Simulation summary

According to PET-OMat-S (machine-learned potential), HfSiC₂ (P6₃mc) has an elastic constant C44 of 21.84 GPa, a Poisson's ratio (Hill average) of 0.367, a longitudinal speed of sound in a polycrystal of 5.514 km/s, a transverse speed of sound in a polycrystal of 2.526 km/s and an elastic Debye temperature of 357.1 K.

According to HISS, SrMgAg₂ (R-3m) has a volume of 27.2 Å³/atom.

At the DFT-r2SCAN level, LiNbO3-type MgTiO3 (R3c) shows a volume of 10.2 Å³/atom. Experimentally, MgTiO3 (R-3) has a volume of 10.26 Å³/atom (diffraction).

According to MACE-MPA-0 (machine-learned potential), InGaS2 (P21/m) (+2.4% biaxial strain in the (010) plane, other dimensions held) has an energy relative to the unstrained cell of 2.659 meV/atom and a mean in-plane stress, positive in tension of 0.566 GPa.

According to MS-PBEl, Mg₃Sc₃Au₂ (P-62m) has a volume of 21.8 Å³/atom.

According to DFT-HSE06, MgPb₃O₄ (P-43m) has a computed smallest direct gap of 2.023 eV and a hole mass (harmonic mean over directions) of 0.937 m_e.

According to PET-OMAD-S (machine-learned potential), GaAl₅P₃Sb₃ (Pmm2) (remark: without LO-TO splitting) has a top optical phonon of 415 cm-1.

According to DFT-r2SCAN, Na₂ScAsS₄ (P2/m) (in the unit cell of Na₂ScSbS₄) has a mean distance to the nearest neighbour of 2.712 Å and a mean distance from the As site to its 6 nearest neighbours of 2.637 Å.

According to rev-vdW-DF2, LuB₆ (Pm-3m) has a lowest optical phonon at the zone centre (negative if imaginary) of 190.1 cm⁻¹.

According to DFT-HSE06, ZrSnS₃Te (P3m1) has a computed band gap of 0.00 eV.

According to DFT (LDA), CsRbS (P4₂/mmc) has an energy of formation of -1.15 eV/atom.

According to DFT-r2SCAN, Ga₂Al₂N₃Sb (Cmm2) has a volume of 14.6 Å³/atom.

According to SevenNet-0 (machine-learned potential), Ba₂ScO₄ (I4/mmm) has a volume of 17.1 Å³/atom.

According to rVV10, Ti₃SSe₃Te₂ (P3m1) has an energy of formation of -1.00 eV/atom.

At the DFT-PBEsol level, Fr2AsOClF4 (I4mm) shows a mean electronic relative permittivity of 2.417, a long-wavelength refractive index (mean over directions) of 1.555 and a birefringence (extraordinary less ordinary index) of 0.016.

According to revTPSS, BaAg2SiS3Se (P1) has a hole mass (harmonic mean over directions) of 0.421 m_e.

At the BEEF-vdW level, Cs₂AuI (P4/mmm) shows a lowest optical phonon at the zone centre (negative if imaginary) of 28.35 cm⁻¹.

According to DFT-HSE06, 2H-SiC (P63mc) (+2.4% shear strain between [11-20] and [1-100]) has a computed band gap of 3.14 eV. Measurements on unstrained SiC (2H, P63mc) find a band gap of 3.3 eV (indirect).

According to DFT-r2SCAN, RbNa₄AuP₂ (R-3m) (remark: without LO-TO splitting) has a top optical phonon of 311 cm-1.

At the DFT-HSE06 level, AuCoO₂ (R-3m) shows a computed smallest direct gap of 2.436 eV.

According to optPBE-vdW, Se₂O (C2) (remark: doubtful: it relaxed to a cell whose proportions differ from the given one's by over 8%) has a computed smallest direct gap of 1.476 eV.

At the PET-MAD-S 1.6 (machine-learned potential) level, Na2AgF3 (Immm) shows a volume of 13.2 Å³/atom.

According to DFT-r2SCAN, BaRh₂Ge₂ (I4/mmm) has an energy of formation of -0.83 eV/atom.

At the DFT-PBEsol level, Pt₄AgCu₅ (Pmmm) shows a bulk modulus of 200 GPa.

At the WC level, CsRbNa₂S₂ (P4mm) shows an energy of formation of -1.25 eV/atom.

According to HSE06+D3, Mg₃CdAt₈ (I-42m) has a highest zone-centre vibration of the computed cell of 293.7 cm⁻¹ and an energy of mixing from MgAt2 and CdAt2 in the P42/nmc structure of 0.296 meV/atom.

According to DFT-PBEsol, Mn4Fe2Si3Ge3 (Imm2) has a density of states within about 0.4 eV of the Fermi level of 0.576 states/eV per atom, a spin polarisation near the Fermi level of -10.49 %, a highest zone-centre vibration of the computed cell of 417.5 cm⁻¹, a largest spin moment on one atom of 1.851 μB and an energy of mixing from Mn2FeGe3 and Mn2FeSi3 in the Cmmm structure of 28.92 meV/atom.

At the DFT-HSE06 level, Ta₂W₃Nb₂ (R-3m) shows a volume of 16.8 Å³/atom.

According to SevenNet-0 (machine-learned potential), hexagonal perovskite BaNiO₃ (uniaxial strain ε = -3% along [0001]) (remark: without LO-TO splitting) has a top optical phonon of 540 cm-1.

At the DFT-r2SCAN level, Pb3HgSe2Te2 (P3m1) (remark: doubtful) shows a hole mass (harmonic mean over directions) of 0.214 m_e.

At the DFT-r2SCAN level, MgBeZn₄Te₆ (P3m1) shows a computed band gap of 2.03 eV.

According to EAM (force field), WPd₂ (Immm) (biaxially strained by +3% in the (001) plane, cell otherwise fixed) has an energy relative to the unstrained cell of 33.41 meV/atom and a mean in-plane stress, positive in tension of 10.12 GPa.